First-principles data

crystal & space group & case & theory & result & lab value \\
\hline
Ag2V3S6Te & P-62m & -1.2% uniaxial strain along [1-100] & r2SCAN meta-GGA & volume 17.6 Å³ per atom & unstrained Ag2V3S6Te (P-62m): volume 17.74 Å³/atom (293 K, diffraction) \\
ZnTe & F-43m & +0.8% biaxial strain in the (001) plane & PET-OMat-S (machine-learned potential) & energy relative to the unstrained cell 0.548 meV/atom; mean in-plane stress, positive in tension 0.372 GPa & - \\